Simulation summary

DFT (r2SCAN) run on ScAl3O6 (Cm) finished: compression modulus = 184 GPa
r²SCAN+U run on zircon-type titanium orthosilicate finished: compression modulus = 246 GPa
DFT (r2SCAN) run on Cs₂TiSnW₂O₁₆As₂ (P1, no. 1) finished: compression modulus = 18 GPa
DFT (r2SCAN) run on Ni₃Ho₂Si₅ (Ibam, no. 72) finished: compression modulus = 147 GPa
DFT-PBEsol run on A15 GaNb₃ (Pm3̄n, no. 223) finished: compression modulus = 180 GPa; vs experiment: bulk modulus = 198 GPa (powder)
r²SCAN+rVV10 run on trifluoramine (R3m, no. 160) finished: compression modulus = 7 GPa
r²SCAN+rVV10 run on Mo₂V₂LiNaO₁₂ (P1̄, no. 2) finished: compression modulus = 69 GPa
r²SCAN+rVV10 run on Ge₂SbTe₂ (R3m, no. 160) finished: compression modulus = 35 GPa
DFT (r2SCAN) run on Ir₂Mo (Pmmn, no. 59) finished: compression modulus = 344 GPa
r²SCAN+U run on MnCo₃NiAg₅O₁₀ (C2, no. 5) finished: compression modulus = 170 GPa
r²SCAN+rVV10 run on SbSe₂ (C2/m, no. 12) finished: compression modulus = 29 GPa
DFT (r2SCAN) run on AlGe₂P (R3m, no. 160) finished: compression modulus = 79 GPa
DFT (r2SCAN) run on GePS (Pnma, no. 62) finished: compression modulus = 25 GPa
DFT (r2SCAN) run on CsKAs (R-3m) finished: compression modulus = 17 GPa
r²SCAN+rVV10 run on CuGe₃N₄ (Aea2, no. 41) finished: compression modulus = 156 GPa
r²SCAN+U run on PtPdNi₂Zn₂O₈ (P222₁, no. 17) finished: compression modulus = 184 GPa